KHgSb (P63/mmc): calculated and measured properties

Lattice constant a
- calculated, DFT (PBE): 4.899 Å
- calculated, DFT (PBEsol): 4.802 Å
- calculated, r2SCAN meta-GGA: 4.839 Å
- experiment: 4.78 Å (powder diffraction)

Band gap
- calculated, r2SCAN+SOC: 0.18 eV
- calculated, SCAN: 0.00 eV
- calculated, HSEsol: 0.00 eV
- calculated, revPBE+D3(BJ): 0.00 eV
- calculated, WC: 0.00 eV
- calculated, rVV10: 0.00 eV
- calculated, HSE03: 0.00 eV
- calculated, mBJ: 0.00 eV
- calculated, DFT-LDA: 0.00 eV
- calculated, optB86b-vdW: 0.00 eV
- calculated, HSE06 hybrid DFT: 0.00 eV
- calculated, DFT (PBEsol): 0.00 eV
- calculated, DFT (PBE): 0.00 eV
- calculated, r2SCAN meta-GGA: 0.00 eV
- experiment: 0.2 eV (roughly, an indirect gap, at 10 K, by angle-resolved photoemission, on a single crystal)

Lattice constant c
- calculated, DFT (PBEsol): 10.14 Å
- calculated, r2SCAN meta-GGA: 10.26 Å
- experiment: 10.22 Å (powder diffraction)